Calculated properties

* BeZn2Se3 (Immm, no. 71): MACE-MPA-0 (machine-learned potential) volume 17.7 Å3/atom
* B2 ScAl: optB88-vdW volume 19.1 Å3/atom
* Li2Ca2SbAs (Pmm2, no. 25), under uniaxial strain of +2.4% in the [100] direction: PET-MAD-S 1.6 (machine-learned potential) volume 23.9 Å3/atom
* MnWSb2 (P-3m1): DFT (PBEsol) (remark: doubtful: it relaxed to a cell whose proportions differ from the given one's by over 8%) volume 18.9 Å3/atom
* alpha-Na2MgPb: DFT (PBEsol) volume 28.3 Å3/atom [measured: volume = 28.75 Å³/atom (293 K, diffraction)]
* CuBiSeTe (R3m, no. 160): DFT (PBEsol) volume 30.0 Å3/atom
* YSc6N7 (R-3m, no. 166), -1% equibiaxial strain in (0001): DFT (PBEsol) volume 11.4 Å3/atom
* CdZn3Se2Te2 (Pm, no. 6), at 1 GPa: MACE-MPA-0+D3(BJ) (machine-learned potential) volume 26.4 Å3/atom
* Co2NiSi6 (Immm, no. 71): DFT (PBE) volume 12.9 Å3/atom
* LaYNb2O8 (C2), -0.5% uniaxial strain along [010]: DFT (PBE) volume 13.4 Å3/atom
* Sn2SSe (P3m1, no. 156): DFT (PBEsol) volume 26.3 Å3/atom
* Hf2ZrTiO8 (P-4m2, no. 115): PET-OMat-S (machine-learned potential) volume 11.1 Å3/atom